First-principles data

crystal & space group & system & measured & functional & remark & result \\
\hline
HfTa3NbC5 & I4mm & +0.75% (100) biaxial strain & - & DFT (PBEsol) & - & volume per atom 11.3 A^3/atom \\
AlB3P4 & P-43m & +1.5% uniaxial strain along [111] & - & DFT (LDA) & - & conduction-band effective mass 0.46 mₑ \\
ordered AlAs0.5Sb0.5 & R3m & - & - & DFT (PBE) & - & m_h* (harmonic average over directions) 0.198 mₑ \\
GaLuO3 & R-3 & - & - & SevenNet-0 (machine-learned potential) & - & bulk modulus B_0 177 GPa \\
CuAu-ordered Ga0.5In0.5Sb & - & - & - & PET-OMAD-S (machine-learned potential) & - & volume per atom 31.5 A^3/atom \\
La2AuGe3Si3 & Amm2 & - & - & DFT (PBEsol) & - & longest Si bond length in the first coordination shell 2.435 Å \\
HfZrNb2O8 & Pm & +1.5% axial strain in the [001] direction & - & DFT (PBEsol) & - & longest Nb bond length in the first coordination shell 2.199 Å; average transverse strain -0.478 % \\
Pb4SnS5 & I4/mmm & - & - & DFT (PBE) & - & calculated minimum direct band gap 0.171 eV \\
Cu2HgSiSe4 & I-4 & at 2 GPa & Cu2HgSiSe4 (wurtz-stannite, Pmn21) at ambient pressure: density 6.248 g/cm³ (300 K, X-ray) & DFT (PBEsol) & - & cell parameter a 5.555 Å; unit-cell parameter c 11.15 Å; D_calc 6.480 g/cm^3; ⟨d_NN⟩ 2.361 Å; smallest first-neighbour distance of selenium 2.307 Å; longest Se bond length in the first coordination shell 2.612 Å \\
GaAs & P63/mmc & under 1.5 GPa pressure & GaAs (zincblende, F-43m) at ambient pressure: bulk modulus 78.4 GPa & rev-vdW-DF2 & - & bulk modulus B_0 32 GPa \\
Bi2Se3 & Pnma & +1% (100) biaxial strain & Bi2Se3 (Pnma): a = 11.83, b = 4.09, c = 11.62 Å (diffraction, on the paper's own axes); unstrained Bi2Se3 (tetradymite, R-3m): density 7.51 g/cm³ & PBE+D3(BJ) & - & cell parameter a 11.55 Å; unit-cell edge length b 4.161 Å; unit-cell parameter c 11.54 Å; D_calc 7.837 g/cm^3; ⟨d_NN⟩ 2.811 Å; smallest first-neighbour distance of bismuth 2.754 Å \\
MgCd2Te3 & Cmc21 & - & - & DFT (PBEsol) & - & calculated E_g 1.22 eV \\
ordered ZnS0.5Se0.5 & Pmn21 & - & - & HSE06@PBE & - & calculated minimum direct band gap 2.631 eV \\
Li2CoMn3O8 & R3m & +0.5% biaxial strain in the (0001) plane & - & DFT (PBEsol) & - & volume per atom 9.5 A^3/atom \\
ordered In0.5Ga0.5Te & I222 & -3% (001) biaxial strain & - & DFT (PBE) & doubtful: the gap is so narrow that the bands may be crossed or inverted & calculated minimum direct band gap 0.021 eV \\
AlBN2 & Amm2 & at 1 GPa & - & vdW-DF-cx & - & calculated minimum direct band gap 3.065 eV \\